Within BLYP, sodium triborate (P21/c) is found to have an a of 9.337 Å, a b lattice parameter of 11.182 Å, a c-axis lattice parameter of 12.300 Å and a β angle of 91.62 °.
Within vdW-DF-cx, CoSn-type RhPb is found to have an a of 5.675 Å and a c-axis lattice parameter of 4.457 Å. As measured, it has a = 5.678, c = 4.428 Å (diffraction).
defect chalcopyrite zinc indium telluride was studied in vdW-DF-cx, where its a equals 6.136 Å and its c-axis lattice parameter equals 12.269 Å. In the lab, it shows a = 6.122, c = 12.24 Å (defect chalcopyrite, 298 K).
Within r2SCAN+rVV10, rutile FeF2 (P42/mnm) is found to have an a of 4.627 Å and a c-axis lattice parameter of 3.326 Å. In experiments on it, a = 4.679, c = 3.304 Å (rutile).